Simulation summary

Formula & Symmetry & Functional & Incompressibility [GPa] & experiment \\
\hline
SmRhBi & Pnma & r2SCAN+rVV10 & 108 & - \\
Y2ScCu4Ge4 & Immm & r2SCAN & 109 & - \\
Pd2Ag3 & R-3m & r2SCAN & 133 & - \\
delafossite copper aluminum dioxide & R-3m & r2SCAN & 188 & bulk modulus = 200 GPa (high-pressure X-ray diffraction) \\
YTh$_3$As$_4$ & Pm-3m & r2SCAN & 101 & - \\
La$_2$Ir$_3$Sn$_5$ & Ibam & r2SCAN & 115 & - \\
Bi$_7$Ta$_3$O$_{18}$ & P1 & r2SCAN & 83 & - \\
Nb$_2$Tc & I4/mmm & r2SCAN & 225 & - \\
NiBi$_3$ & Im-3 & r2SCAN+rVV10 & 71 & - \\
zinc metaarsenite & P2$_1$/c & r2SCAN+D4 & 37 & - \\
alpha-AgGaO2 & R-3m & r2SCAN+rVV10 & 166 & bulk modulus = 172 GPa (delafossite, powder, high-pressure X-ray diffraction) \\
Ta$_4$Nb$_2$W$_3$ & I4/mmm & r2SCAN & 226 & - \\
olivine-type Ca$_2$GeS$_4$ & - & r2SCAN & 45 & - \\
dirubidium pentafluoroaluminate & P4/mmm & r2SCAN & 30 & - \\
orthorhombic scandium(III) molybdate & - & r2SCAN+U & 33 & - \\
silver titanium phosphate & R-3c & r2SCAN & 139 & - \\
CaAg$_6$Ga$_2$ & P4/mmm & r2SCAN & 81 & - \\
LaSi2P6 & Cmc21 & r2SCAN & 65 & - \\
Lu3As2Se & P-3m1 & r2SCAN+rVV10 & 89 & - \\
Rh$_2$AgZn$_3$ & P4/mmm & r2SCAN+rVV10 & 162 & - \\
CaLa2CoO6 & P21/c & r2SCAN & 151 & - \\
Sc$_3$GaO$_6$ & R-3 & r2SCAN & 190 & - \\
Sc$_4$As$_2$O & I4/mmm & r2SCAN+rVV10 & 110 & - \\
MnTaO$_4$ & P2/c & r2SCAN+U & 189 & - \\